Calculated properties

AgCuSn2 in Pmma
functional: SevenNet-l3i5 (machine-learned potential)
Hill-averaged shear modulus GH: 10.95 GPa
Hill Young's modulus EH: 31.05 GPa

CuSO₃ in P2₁/m
functional: MACE-MPA-0+D3(BJ) (machine-learned potential)
Hill-averaged shear modulus GH: 22.36 GPa
Hill Young's modulus EH: 57.02 GPa
Poisson's ratio (Voigt–Reuss–Hill average): 0.275

CdZnSn₂O₆ in R3
functional: SevenNet-0 (machine-learned potential)
Hill-averaged shear modulus GH: 34.03 GPa
Hill Young's modulus EH: 94.03 GPa
C11: 239.3 GPa
C12: 129.5 GPa
C13: 84.78 GPa
C33: 158.6 GPa

Ru₆Rh₇Co in P3m1
functional: MACE-MPA-0 (machine-learned potential)
Hill-averaged shear modulus GH: 158.1 GPa
Hill Young's modulus EH: 404.4 GPa
C11: 568.7 GPa
C12: 206.3 GPa
C13: 174.9 GPa
C33: 498.2 GPa

PbWO5 in Pc
functional: PET-MAD-S 1.6 (machine-learned potential)
Hill-averaged shear modulus GH: 49.82 GPa
Hill Young's modulus EH: 131.8 GPa

ordered Sn₀.₅Ge₀.₅Se in P4/mmm
functional: LDA
remark: doubtful
Hill-averaged shear modulus GH: 39.05 GPa
Hill Young's modulus EH: 97.72 GPa
C11: 117.3 GPa
C12: 68.19 GPa
C13: 10.67 GPa
C33: 175.6 GPa

cubic GeTe in Fm-3m
functional: SCAN
Hill-averaged shear modulus GH: 45.42 GPa
Hill Young's modulus EH: 105.9 GPa
C11: 166.1 GPa
C12: -4.03 GPa
C44: 29.02 GPa
lab value: GeTe (R3m): shear modulus 20 GPa (resonant ultrasound spectroscopy at room temperature), Young's modulus 50.9 GPa (resonant ultrasound spectroscopy at room temperature)

IrPtSi₂ in Pmn2₁
functional: MACE-MPA-0 (machine-learned potential)
Hill-averaged shear modulus GH: 88.93 GPa
Hill Young's modulus EH: 234.2 GPa
Poisson's ratio (Voigt–Reuss–Hill average): 0.317
polycrystalline P-wave velocity: 5.175 km s⁻¹
vt (polycrystal): 2.680 km s⁻¹
Debye temperature from elastic wave velocities: 363.2 K

ordered Cd₀.₈Hg₀.₂Te in I4̄
functional: MACE-MPA-0 (machine-learned potential)
Hill-averaged shear modulus GH: 12.32 GPa
Hill Young's modulus EH: 32.95 GPa
C11: 46.94 GPa
C12: 25.01 GPa
C13: 29.10 GPa
C33: 43.02 GPa

MgSnN2 in R3m
functional: PET-MAD-S 1.6 (machine-learned potential)
Hill-averaged shear modulus GH: 64.17 GPa
Hill Young's modulus EH: 164.5 GPa
C11: 240.9 GPa
C12: 85.21 GPa
C13: 55.57 GPa
C33: 254.5 GPa

ScTiN₂ in Pmmn
functional: PET-MAD-S 1.6 (machine-learned potential)
Hill-averaged shear modulus GH: 169.3 GPa
Hill Young's modulus EH: 410.6 GPa
Poisson's ratio (Voigt–Reuss–Hill average): 0.212
polycrystalline P-wave velocity: 9.785 km s⁻¹
vt (polycrystal): 5.913 km s⁻¹
Debye temperature from elastic wave velocities: 892.8 K

Ba₂TiPbO₆ in P4/mmm
functional: SevenNet-0 (machine-learned potential)
Hill-averaged shear modulus GH: 75.74 GPa
Hill Young's modulus EH: 187.2 GPa
C11: 217.9 GPa
C12: 65.15 GPa
C13: 66.46 GPa
C33: 232.4 GPa

NaInTe₂ in I4/mcm
functional: PET-OMAD-S+D3(BJ) (machine-learned potential)
Hill-averaged shear modulus GH: 12.26 GPa
Hill Young's modulus EH: 32.41 GPa
C11: 39.31 GPa
C12: 27.91 GPa
C13: 18.69 GPa
C33: 65.96 GPa

CsKPdF6 in F-43m
functional: PBEsol
Hill-averaged shear modulus GH: 7.47 GPa
Hill Young's modulus EH: 19.47 GPa
C11: 26.30 GPa
C12: 11.48 GPa
C44: 7.52 GPa

GeSi₁₁ in P3m1
functional: MACE-MPA-0 (machine-learned potential)
Hill-averaged shear modulus GH: 52.01 GPa
Hill Young's modulus EH: 129.5 GPa
C11: 155.6 GPa
C12: 57.10 GPa
C13: 32.97 GPa
C33: 207.8 GPa

CdCl₂ in R3̄m
functional: rev-vdW-DF2
Hill-averaged shear modulus GH: 10.66 GPa
Hill Young's modulus EH: 27.62 GPa
C11: 54.91 GPa
C12: 21.45 GPa
C13: 11.59 GPa

AlSb
functional: PBEsol
Hill-averaged shear modulus GH: 28.74 GPa
Hill Young's modulus EH: 73.18 GPa
C11: 80.37 GPa
C12: 40.54 GPa
C44: 36.74 GPa
lab value: shear modulus 31.9 GPa, Young's modulus 79.4 GPa (zincblende, isotropic polycrystal average), C11 89.4 GPa (cubic ZnS structure), C12 43 GPa, C44 41.6 GPa (cubic ZnS structure)

PbSiGe₂ in P4̄m2, same cell size and shape as SnSiGe₂
functional: PBE
Hill-averaged shear modulus GH: 30.81 GPa
Hill Young's modulus EH: 79.44 GPa
C11: 107.8 GPa
C12: 35.10 GPa
C13: 47.18 GPa
C33: 90.61 GPa

Li in Im3̄m, I4̄3d starting geometry
functional: PET-OMat-S (machine-learned potential)
Hill-averaged shear modulus GH: 3.77 GPa
Hill Young's modulus EH: 10.32 GPa
C11: 13.96 GPa
C12: 12.72 GPa
C44: 9.79 GPa
total energy with respect to the body-centered cubic phase: 0.00 meV per atom
lab value: shear modulus 4.2 GPa (β (bcc, A2)), Young's modulus 11.7 GPa (bcc), C11 13.5 GPa (bcc, 298 K), C12 11.3 GPa (single crystal, 298 K), C44 9.6 GPa (single crystal)

BaAl2Te4 in I422
functional: PET-OMat-S (machine-learned potential)
Hill-averaged shear modulus GH: 12.46 GPa
Hill Young's modulus EH: 31.11 GPa
C11: 30.28 GPa
C12: 14.39 GPa
C13: 11.93 GPa
C33: 51.58 GPa

MgSiN₂ in P3m1
functional: PBE
Hill-averaged shear modulus GH: 81.67 GPa
Hill Young's modulus EH: 207.0 GPa
C11: 284.5 GPa
C12: 102.4 GPa
C13: 63.24 GPa
lab value: MgSiN2 (Pna21): shear modulus 113 GPa (powder), Young's modulus 281 GPa (powder)

ordered GaP₀.₂As₀.₈ in R3m
functional: PET-OMat-S (machine-learned potential)
Hill-averaged shear modulus GH: 39.91 GPa
Hill Young's modulus EH: 98.74 GPa
C11: 122.3 GPa
C12: 36.57 GPa
C13: 28.61 GPa
C33: 130.8 GPa

YAl₂InN₄ in P2/m
functional: r2SCAN
Hill-averaged shear modulus GH: 126.5 GPa
Hill Young's modulus EH: 316.3 GPa
Poisson's ratio (Voigt–Reuss–Hill average): 0.250
polycrystalline P-wave velocity: 7.969 km s⁻¹
vt (polycrystal): 4.601 km s⁻¹

AgCuAl2 in R3m
functional: PET-OMat-S (machine-learned potential)
Hill-averaged shear modulus GH: 44.65 GPa
Hill Young's modulus EH: 116.8 GPa
C11: 148.1 GPa
C12: 78.90 GPa
C13: 65.35 GPa
C33: 202.1 GPa